DFT results

Within r2SCAN+rVV10, ordered Mg<sub>0.25</sub>Cd<sub>0.25</sub>Zn<sub>0.5</sub>Se (I-42m) is found to have a K<sub>0</sub> of 59 GPa.
Within phonons at Γ and the response to a field (r2SCAN+U), BaCu2O2 (I41/amd) (temperature: 900, bands: hse06, carriers: electrons, doping: 19) is found to have a zero-frequency dielectric constant ε(0) given to AMSET of 13.8 and an effective polar phonon frequency in energy units of 25 meV.
the C1 N1 Ta4 (100) surface (C2/m) was studied in DFT (r2SCAN), where its surface energy σ equals 3.08 J m⁻².
P2 Se2 Si1 Zn3 (P-4m2) was studied in r2SCAN+rVV10, where its K<sub>0</sub> equals 81 GPa.
SiO2 (Fddd) was studied in hybrid DFT (HSE06), where its calculated direct gap E<sub>g</sub>^dir equals 7.73 eV. When SiO2 (P42/mnm) is measured, the optical gap is 8.75 eV (single crystal, 290 K, optical absorption threshold).
In1 O6 Sc3 (R3) (temperature: 900, bands: hse06, carriers: electrons, doping: 19) was studied in r2SCAN's bands fitted to HSE06's (with spin-orbit coupling), where its E<sub>g</sub> used (HSE06+SOC) equals 5.65 eV.
S1 Sb1 (P-3m1) was studied in Boltzmann transport with scattering in proportion to the density of states (r2SCAN's bands fitted to HSE06's, with spin-orbit coupling), where its Seebeck coefficient α (no doping, 300 K, 1/τ ∝ DOS) equals -159 μV/K, its n-type Seebeck coefficient S (n = 10²⁰ cm⁻³, T = 300 K, scattering rate ∝ DOS) equals -48 μV/K and its Seebeck coefficient at 300 K and a hole concentration of 10²⁰ cm⁻³ (scattering rate proportional to the DOS) equals 27 μV/K.
Within Meep, on r2SCAN with the gap of HSE06, hafnium diselenide (HfSe<sub>2</sub>) (R-3m) (gap: HSE06, wavelength: 248, period: 100, width: 30, height: 150) is found to have a wire-grid PER at 248 nm of 17.1 dB and a wire-grid transmission for the passed polarisation at 248 nm of 57 %.
Al2HfO5 (Cmcm) (temperature: 300, carriers: holes, doping: 19) was studied in DFT (r2SCAN), where its calculated band gap in the presence of spin-orbit coupling equals 5.82 eV.
S2 Se1 Sn3 (Pnma) (temperature: 300) was studied in r2SCAN+rVV10, where its c-axis κ<sub>lat</sub> at 300 K from first-principles Boltzmann transport (r²SCAN) equals 1.32 W/(m·K).
Within DFT (r2SCAN), F1 O5 Ti4 (C2) is found to have a magnetic moment per atom of 0.00 Bohr magnetons per atom.
B6 Sc2 W1 (R-3m) (temperature: 600, bands: hse06) was studied in Boltzmann transport with scattering in proportion to the density of states (r2SCAN's bands fitted to HSE06's, with spin-orbit coupling), where its Seebeck coefficient α (no doping, 600 K, 1/τ ∝ DOS) equals -33 μV/K.
Within optB86b-vdW, cadmium perrhenate (CdRe<sub>2</sub>O<sub>8</sub>) (P-3m1) is found to have a V/N of 15.8 Å^3/atom.
phenacite-type zinc germanate was studied in DFT (r2SCAN), where its rigidity modulus equals 30 GPa and its modulus of elasticity equals 83 GPa.
Within DFT (r2SCAN), Al1 Be1 In1 S4 (I-4) is found to have a rigidity modulus of 31 GPa and a modulus of elasticity of 78 GPa.
Within HSE06 with independent particles, Ba1 Cr1 O6 Te1 (C2) is found to have an Abbe number from the HSE06 band structure of 17.5, a HSE06 high-frequency dielectric constant in the independent-particle approximation of 3.68 and an α at 193 nm based on the HSE06 electronic structure of 52.86 per μm.
B4 Sc1 Y1 (P6/mmm) (temperature: 300) was studied in Boltzmann equation in PET-MAD, on a structure that the potential relaxed and DFT didn't, where its relative coherence contribution to the lattice thermal conductivity at 300 K (BTE, machine-learned potential) equals 0.25 %, its fraction of the scattering of heat-carrying phonons arising from four-phonon (4ph) processes at 300 K in a Boltzmann transport calculation with a machine learning interatomic potential (MLIP) equals 5.5 %, its phonon mean free path at 50% cumulative lattice thermal conductivity at 300 K (BTE, machine-learning potential) equals 94.4 nm, its κ<sub>lat</sub> (a axis, 300 K, MLIP-BTE) equals 51.14 W/(m·K), its lattice thermal conductivity along the b axis at 300 K from the Boltzmann transport equation with a machine-learning potential equals 51.14 W/(m·K) and its κ<sub>ph</sub> ∥ c (300 K, BTE, ML potential) equals 41.50 W/(m·K).
Within DD-r2SCANH with spin-orbit coupling, beryllium molybdate (BeMoO<sub>4</sub>) (P3<sub>1</sub>21) is found to have a bandgap difference (lowest direct − fundamental, DD-r2SCANH) of 0.00 eV.
Ca1 H6 Mg1 Ni2 (Fm-3m) was studied in DFT-PBEsol, where its ΔH<sub>f</sub> equals -0.40 eV atom⁻¹.
Sc2RuB2 (Cmmm) was studied in DFT (r2SCAN), where its ΔH<sub>f</sub> equals -0.70 eV atom⁻¹.
Within DFT (r2SCAN), O1 Zr2 (P-31m) is found to have a ΔH<sub>f</sub> of -1.99 eV atom⁻¹.
Pd3SnO8 (P21/c) (temperature: 900, bands: hse06, carriers: electrons, doping: 19) was studied in phonons at Γ and the response to a field (r2SCAN), where its zero-frequency dielectric constant ε(0) given to AMSET equals 18.1 and its effective polar phonon frequency in energy units equals 50 meV.
Mg3 Mn2 Mo7 N14 O1 Zn3 (P3m1) (temperature: 300) was studied in DFT (r2SCAN), where its r2SCAN BTE 4ph share of heat-carrying phonon scattering at T = 300 K equals 10.9 %, its κ-weighted median phonon MFP (r2SCAN, BTE, 300 K) equals 20.1 nm and its relative increase in r²SCAN κ<sub>lat</sub> at T = 300 K on removing phonon-isotope scattering equals 19.3 %.
V<sub>2</sub>CH<sub>2</sub> (P-3m1) was studied in DFT-PBEsol, where its ΔH<sub>f</sub> equals -0.49 eV atom⁻¹.